{"compound": "K3RbCr2O8", "space_group": "P-3m1", "method": "PBE+U", "remark": "doubtful", "electron band mass [m₀]": 4.16}
{"compound": "CdSnO3", "space_group": "Cm", "method": "r²SCAN", "remark": "doubtful: it includes the strain energy of another functional's geometry", "E_form [eV/atom]": -1.38}
{"compound": "Mg2AuAg", "space_group": "Fm-3m", "system": "+1.5% biaxial strain in the (111) plane", "method": "GGA-PBE", "V/N [Å³/atom]": 18.6}
{"compound": "alpha-quartz GeO2", "space_group": "P3221", "method": "PET-OMat-S (machine-learned potential)", "lowest zone-center optical phonon frequency (negative if imaginary) [cm⁻¹]": 115.4}
{"compound": "Mg2SnGeO6", "space_group": "R3", "method": "GGA-PBE", "calculated Eg (direct) [eV]": 3.549}
{"compound": "WPb2", "space_group": "P6422", "system": "on the lattice of WSn2", "method": "r²SCAN", "bulk modulus B0 [GPa]": 195}
{"compound": "Al4P3As", "space_group": "R3m", "method": "PET-OMAD-S+D3(BJ) (machine-learned potential)", "V/N [Å³/atom]": 20.5}
{"compound": "Hg4CBr4", "space_group": "I4/mmm", "method": "GGA-PBE", "calculated electronic band gap [eV]": 0.00}
{"compound": "Ta2O5", "space_group": "I4/mmm", "experiment": "Ta2O5 (Pmmm): volume 12.73 Å³/atom (diffraction)", "method": "GGA-PBEsol", "V/N [Å³/atom]": 18.6}
{"compound": "BiSc2InN4", "space_group": "P4/mmm", "method": "SevenNet-0 (machine-learned potential)", "elastic constant C44 [GPa]": 66.12}
{"compound": "YInN2", "space_group": "I41/amd", "method": "MS2", "electron band mass [m₀]": 0.18}
{"compound": "Cu2InAlO4", "space_group": "C2/m", "method": "AM05", "calculated Eg (direct) [eV]": 1.206}
{"compound": "SnSiC2", "space_group": "P63mc", "system": "-1.5% uniaxial strain along [0001], other dimensions held", "method": "GGA-PBE", "lowest zone-center optical phonon frequency (negative if imaginary) [cm⁻¹]": 83.34, "mean clamped-ion dielectric constant": 8.329}
{"compound": "CrFeNiCu", "space_group": "P4mm", "method": "GGA-PBEsol", "E_form [eV/atom]": 0.13}
{"compound": "Hg6Si2O7", "space_group": "C2/m", "system": "-0.5% uniaxial strain along [010]", "method": "GGA-PBEsol", "electron band mass [m₀]": 0.44}
{"compound": "HfSSe", "space_group": "P3m1", "method": "GGA-PBE", "calculated Eg (direct) [eV]": 1.565}